First-principles data

When AsGa₃PSb (Imm2) is calculated with MACE-MPA-0 (machine-learned potential), the volume per atom is 24.6 Å^3/atom.
Experiment gives SiO2 (P3221) a C33 of 105.75 GPa (quartz, trigonal, single crystal, 298 K), a C44 of 57.94 GPa (α-quartz, single crystal, 298 K), a Poisson's ratio of 0.078 (α-quartz, 298 K, isotropic aggregate average from single-crystal elastic constants), a longitudinal speed of sound of 6.05 km/s (α-quartz, 298 K), a transverse speed of sound of 4.09 km/s (295 K, Voigt-Reuss-Hill average of measured elastic constants) and a Debye temperature of 586 K (quartz, single crystal). When low quartz (silica) is calculated with LDA, the elastic stiffness constant C33 is 143.9 GPa, the elastic stiffness constant C44 is 50.72 GPa, the Hill-averaged Poisson ratio is 0.218, the aggregate compressional wave velocity VP is 5.716 km/s, the S-wave velocity of the polycrystalline material is 3.432 km/s and the Debye temperature (elastic) is 502.0 K.
We ran PBE on cobalt platinum silicide (Co₃PtSi₄) (R3) and found that its density of electronic states g(E) within roughly 0.2 eV on either side of the Fermi level is 0.428 states/eV per atom.
When B2 HfCo (Pm-3m) is calculated with WC (remark: not the ground state), the theoretical bandgap energy is 0.00 eV.
We ran PBEsol on T′-samarium cuprate and found that its magnetic moment is 1.40 μ_B/atom.
When gold bismuth hydride (AuBiH₄) (Cmmm) (external pressure of 2 GPa) is calculated with rev-vdW-DF2, the volume per atom is 12.5 Å^3/atom.
When Ge₈SSe₄Te₃ (Pm) (+4.5% [010] uniaxial strain, lateral dimensions fixed) is calculated with r²SCAN, the theoretical bandgap energy is 0.74 eV.
When tantalum niobium carbide (TaNbC₂) (P6̄m2) (-0.8% isotropic strain within the (0001) plane) is calculated with PET-OMat-S (machine-learned potential), the frequency of the lowest Γ-point optical mode (negative values denote imaginary frequencies) is 127.8 cm⁻¹.